Crystal  Space group  System  Theory  Remark  Result  experimental value
La11Cr4HfN20  No. 75  -  r²SCAN  the magnetic order is undecided  magnetic moment 0.02 μB per atom  -
Ac6WO12  No. 148  -  r²SCAN  -  magnetic moment 0.00 μB per atom  -
TiW2Ga2B4  No. 71  -  r²SCAN  -  formation enthalpy -0.47 eV/atom  -
LiSrCaMg2AlN4  No. 10  -  r²SCAN  -  clamped-ion permittivity ε∞ computed with the r2SCAN functional 5.06  -
RbAlTiO4  No. 33  -  HSE06  -  computed minimum direct energy gap 6.15 eV; computed E_gap with SO coupling 6.15 eV  -
KLu2CuS4  Cmcm  (130) surface, another cut  r²SCAN  -  surface energy σ 0.65 J/m2  -
MgCd3Sb8Si2Br16  P3m1  (10-13) surface  r²SCAN+rVV10  may be polar  surface energy σ 0.29 J/m2  -
PtTi2O6  P-31m  -  r²SCAN  -  magnetic moment 0.00 μB per atom  -
SrCa2PSI  No. 156  -  r²SCANh  -  volume per atom 29.4 Å³ per atom  -
LiCuAl2Se4  No. 7  -  r²SCAN+rVV10  -  computed E_gap 2.31 eV  -
YBiO4  No. 88  -  HSE06+D3  -  computed E_gap 2.76 eV  -
(0001) Zr7W2Ge2C8 surface  No. 194  -  LDA  -  E_vac − EF 5.67 eV  -
Gd2MgHfO6  No. 73  -  r²SCAN  -  incompressibility 142 GPa  -
(001) BiTa8Nb7O40 surface  No. 8  -  r²SCAN  -  surface energy σ 0.80 J/m2  -
Hg2CdZnS4  Cm  -  r²SCAN  -  formation enthalpy -0.54 eV/atom  -
Pb2CoTaO6  No. 225  -  r²SCAN  -  clamped-ion permittivity ε∞ computed with the r2SCAN functional 7.49  -
(011) MgInAlS4 surface  No. 62  -  r²SCAN+rVV10  -  surface energy σ 0.75 J/m2  -
NaSr3GeSe3  I-43m  -  r²SCAN  -  density ρ 4.14 g/cc; crystal binding energy relative to isolated atoms 4.00 eV/atom  -
MgBeF4  No. 88  -  r²SCAN  -  incompressibility 100 GPa  -
Be4Si3BC3N  No. 160  -  HSE06  -  computed E_gap 1.35 eV  -
YAlSi  No. 109  -  r²SCAN  -  average energy of a set of vacancies 0.91 eV  -
Fe2RhBO6  No. 33  -  r²SCAN+U  -  magnetic moment 0.00 μB per atom  -
YScCoRuGa2  Pmc21  -  r²SCAN  -  shear modulus of elasticity 39 GPa; E 104 GPa  -
Ca3SbBO3  No. 194  -  r²SCANh  -  magnetic moment 0.00 μB per atom  -
MoNi4Cu2Pb  No. 119  -  r²SCAN  -  area-weighted mean surface energy from the Wulff construction 0.68 J/m2; surface area fraction of the dominant form on the equilibrium crystal shape 74 %; flatness of the equilibrium crystal habit 5.7; Wulff shape elongation 1; sphericity of the Wulff shape 0.59; ΔEf (5 nm particle) 0.167 eV/atom  -
Cu4Ga3AlTe8  No. 115  H_i  r²SCAN+rVV10, against HSE06's band edges  -  depth ΔE of the deepest defect level from the closer of Ec and Ev 0.27 eV; donor depth below Ec 0.27 eV; energy of the defect's acceptor level (E_VBM = 0) 0.43 eV; formation energy of interstitial H⁺ with the Fermi level at the valence band maximum 1.51 eV  -
YMnTiO4F  No. 62  -  HSE06  -  formation enthalpy -3.18 eV/atom  -
HfTi2O6  No. 60  -  HSE06 (on a learned potential's structures, which DFT didn't relax again where its forces were small, with any size correction from that potential's own relaxations, and in HSE06's lattice)  here with no correction for the supercell's size  HSE06-calculated migration energy Em of Cu_i along the easiest route 0.8 eV  -
Ni3IrO8  P2/m  -  r²SCAN  -  maximum magnetic moment on an individual atom 0.81 μ_B; saturation magnetic polarisation Js 0.23 T; modulus of the electron spin polarization P(EF) 48 %; FM stabilisation energy against the most favourable competing order 21 meV per magnetic atom  -
MgZn3Te4  I-42m  -  HSE06  -  computed minimum direct energy gap 2.40 eV; computed E_gap with SO coupling 2.09 eV  MgZn3Te4 (alloy, F-43m): band gap = 2.4 eV (UV-vis-NIR transmittance)
(100) KPtGa6 surface  No. 123  -  r²SCAN  -  surface energy σ 0.75 J/m2  -
GeSb4Se4  No. 164  -  r²SCAN+D4  -  formation enthalpy -0.17 eV/atom  -